DFT results

C15 V₂Ta by HSEsol → lattice constant a 7.022 Å [experiment: a = 7.16 Å (diffraction)]
monoclinic ZnCs₂Ge₃S₈ (P2₁/c, no. 14) by vdW-DF2 (remark: it relaxed far from the starting structure) → lattice constant a 7.491 Å, lattice constant b 17.668 Å, lattice constant c 15.532 Å, cell angle β 124.45 degrees
YNiAl (P-62m) by RPBE → lattice constant a 7.103 Å, lattice constant c 3.873 Å [experiment: a = 7.036, c = 3.839 Å (polycrystal, powder X-ray diffraction)]
monoclinic EuKPSe₄ (P2₁/m, no. 11) by r2SCAN+D4 → lattice constant a 6.834 Å, lattice constant b 6.925 Å, lattice constant c 8.956 Å, cell angle β 107.60 degrees [experiment: a = 6.847, b = 6.952, c = 9.044 Å (crystal structure refinement, on the paper's own axes)]
Nb by revPBE+D3 → lattice constant a 3.241 Å [experiment: a = 3.3 Å (293 K, X-ray diffraction)]
tetragonal CeCoIn₅ intermetallic (P4/mmm, no. 123) by HSE06+D3 → lattice constant a 4.594 Å, lattice constant c 7.418 Å [experiment: a = 4.613, c = 7.551 Å (tetragonal)]
LBO (LiB₃O₅) by optB86b-vdW → lattice constant a 8.389 Å, lattice constant b 7.376 Å, lattice constant c 5.210 Å [experiment: a = 8.444, b = 7.378, c = 5.142 Å (293 K, diffraction, on the paper's own axes)]
demicheleite-(Br) (BiSBr) by r2SCAN+D3 → lattice constant a 8.246 Å, lattice constant b 4.060 Å, lattice constant c 9.848 Å [experiment: a = 8.02, b = 4.01, c = 9.7 Å (diffraction, on the paper's own axes)]